Simulation summary

| compound | symmetry | case | functional | remark | result | expt. |
|---|---|---|---|---|---|---|
| wurtzite AlN | P63mc | Ge substituting for Al, under +2.4% of biaxial strain in the (0001) plane, 1 in 36 | DFT-PBEsol | doubtful: the moment doesn't fit the electron count, so bands are partly filled on this k-mesh | calculated widest gap near the Fermi level 3.056 eV; calculated gap between filled and empty levels 0.000 eV | undoped AlN (P63mc): band gap = 6.1 eV |
| Sr2LaRuO6 | R-3 | neutral La-on-Sr antisite, 30-atom cell | DFT-PBEsol | not the ground state | mean outward shift of the defect site's first shell of neighbours -0.100 Å; largest shift of a host atom 0.108 Å | - |
| Li2Pt3B(001) surface | P4_332 | 5.1 Å film | DFT-PBEsol | - | density of states within about 0.2 eV of the Fermi level 0.322 states/eV per atom | - |
| GeS | - | sheet | DFT-PBEsol | - | electron affinity 3.43 eV | - |
| NiAs-type NiS(11-20) surface | - | 6.8 Å film | DFT-PBE | - | density of states within about 0.4 eV of the Fermi level 1.095 states/eV per atom | - |
| InAlN2 | P3m1 | (11-20) surface, 5.0 Å film | PET-MAD-S 1.6 (machine-learned potential) | - | surface energy 1.71 J/m² | - |
| CoNi | R-3m | (10-10) surface, 5.6 Å film | AM05 | doubtful: it includes the strain energy of another functional's geometry | surface energy 3.25 J/m² | - |
| WReS4 | Cm | sheet, 1 layer | PBE+D3(BJ) | - | work function 4.38 eV | - |
| VAlBi(0001) surface | P3_112 | 7.2 Å film | vdW-DF-cx | - | net magnetic moment 0.67 μB per atom | - |
| BeZn2SSe2 | P3m1 | - | DFT-r2SCAN | - | formation energy -0.87 eV per atom | - |
| Ti2ZrCN2 | I4mm | P substitutional on N (next to 2 Ti and 4 Zr), 1 in 10 | DFT (LDA) | - | density of states within about 0.4 eV of the Fermi level 0.344 states/eV per atom | - |
| BiIr2NbS8 | Pmn21 | sheet, 2 layers | r2SCAN+D3(BJ) | - | mean distance to the nearest neighbour 2.416 Å; height between the outermost atoms 8.966 Å; mean spacing of the layers 5.766 Å | - |
| ZrTiO4 | I-4m2 | Nb substituting for Ti, under -1% of biaxial strain in the (001) plane, 1 in 5 | DFT (LDA) | - | lattice constant a 3.822 Å; lattice constant c 10.28 Å; mean distance from the doped site to its 6 nearest neighbours 1.977 Å; change in volume per atom 1.048 % | - |
| Sb4As3Br3 | C2/m | sheet, 2 layers | PBE+D3(BJ) | - | work function 4.87 eV | - |
| zinc-blende InP | F-43m | (110) surface, 8.3 Å film | vdW-DF2 | - | electron affinity 4.07 eV | electron affinity = 4.4 eV ((110) face, derived from the photoelectric threshold) |
| SrMgO4 | P2_1/c | - | DFT-PBEsol | - | bulk modulus 104 GPa | - |